First-principles data

Fe3Co2Mn (P-3m1) / GGA-PBEsol / cell volume per atom: 10.9 Å3/atom
PbGeS2Se2, sheet, on the lattice of SnGeS2Se2 / GGA-PBEsol / mean nearest-neighbour (NN) spacing: 2.487 Å / distance between the outermost atomic planes: 3.178 Å / average distance from the Pb site to its 6 nearest neighbors: 2.719 Å
ordered Zn<sub>0.5</sub>Hg<sub>0.5</sub>S<sub>0.5</sub>Se<sub>0.5</sub> (R3m), under uniaxial strain of +2% in the [11-20] direction, other dimensions fixed / GGA-PBEsol / strain energy: 2.545 meV/atom / σ (uniaxial, tension positive): 1.822 GPa
In<sub>3</sub>PSb<sub>2</sub> (Cmcm) / LDA (remark: doubtful: it includes the strain energy of another functional's geometry) / energy per atom referenced to the I4/mmm atomic arrangement: -25.91 meV/atom
CoMnLi<sub>2</sub>P<sub>2</sub> (P-4m2), -1% isotropic strain within the (001) plane / MACE-MPA-0 (machine-learned potential) / strain energy: 1.342 meV/atom / mean in-plane normal stress in the tension-positive convention: -1.641 GPa
PtNi (P2) / LAK / electronic density of states near the Fermi level (within about 0.2 eV): 0.567 states/eV per atom / spin polarization ratio near the Fermi energy: -31.53 % / largest atomic spin magnetic moment: 1.140 μ_B; vs lab value: Ni0.5Pt0.5 (alloy, Fm-3m): ordered moment 0.28 μB (for Ni, magnetic diffuse neutron scattering)
AlZnScO<sub>4</sub> (R3m) / rigid-ion Morse (force field) / C44: 78.01 GPa
Sc2ZrAs2Se2 (Pmmm), +4.5% biaxial strain in the (010) plane, other dimensions held / GGA-PBEsol / electronic density of states near the Fermi level (within about 0.2 eV): 0.459 states/eV per atom / strain energy: 57.19 meV/atom / mean in-plane normal stress in the tension-positive convention: 8.266 GPa